Simulation summary

Q: What does HSE06 give for Cu2HgSiTe4 in I-4?
A: The calculated direct band gap is 1.03 eV.

Q: What does r2SCAN give for BeCa2F2Si in P6_3/mmc?
A: The formation energy from the elements is -2.26 eV atom⁻¹.

Q: What does Boltzmann equation in the hybrid HSE06 give for lanthanum dititanate (La2Ti2O7) in P2_1 (temperature: 300)?
A: The HSE06-BTE ⟨κ_l⟩ at 300 K is 1.80 W/m-K, the κ_L along the lowest-κ direction at 300 K (HSE06, BTE) is 1.09 W/m-K, the ratio of largest to smallest principal lattice thermal conductivity at 300 K from the phonon Boltzmann equation at the HSE06 level is 2.13, the avg. phonon linewidth/frequency (300 K, BTE, HSE06) is 3.65 % and the κ_C/(κ_P + κ_C) at 300 K (phonon BTE, HSE06) is 47.55 %.

Task: estimate the OFR2 result for CoNi3 in P63/mmc.
Answer: magnetic moment per atom 0.95 μB per atom
Experiment gives CoNi3 (alloy, Fm-3m) a saturation moment per atom of 0.9625 μB (magnetic induction).

Q: What does PBEsol give for Cd3PbRh4 in Im-3m?
A: The formation energy from the elements is -0.11 eV atom⁻¹.

Q: What does r2SCAN give for GaGeRe in I4mm?
A: The calculated band gap E_g is 0.09 eV.

Q: What does r2SCAN give for pyrite-type MgSe2 in Pa-3?
A: The formation energy from the elements is -0.99 eV atom⁻¹.

Task: estimate the r2SCAN+rVV10 result for rhombohedral bismuth selenide in R-3m.
Answer: calculated band gap E_g 0.62 eV
As measured, it has a band gap of 0.3 eV (quintuple-layer structure, ARPES).

Task: estimate the r2SCAN+rVV10 result for CsY7Bi2Te6 in R-3m.
Answer: formation energy from the elements -1.48 eV atom⁻¹

Task: estimate the HSE06 result for Rb4Pt3S5 in Fmmm (temperature: 300).
Answer: phonon thermal conductivity along c at 300 K from Boltzmann transport calculations with the HSE06 hybrid functional 0.43 W/m-K

Task: estimate the r2SCAN+rVV10 with independent particles and HSE06's gap, at long wavelengths result for Rb2Te2 in Pbam.
Answer: independent-particle birefringence Δn in the long-wavelength limit 0.571 and index of refraction n(λ → ∞) at the independent-particle level 2.32

Task: estimate the HSE06 result for Cl2HgPtTe2 in P3_121 (carriers: electrons).
Answer: HSE06 conduction-band effective mass in the light-mass direction 0.25 mₑ, HSE06 electron effective mass along the heaviest direction 0.58 mₑ, conduction-band DOS effective mass from HSE06 0.92 mₑ, assured HSE06 electron DOS effective mass 0.79 mₑ, HSE06 Fermi surface complexity factor for electrons 5.2 and assured Fermi surface complexity factor for electrons from HSE06 3.9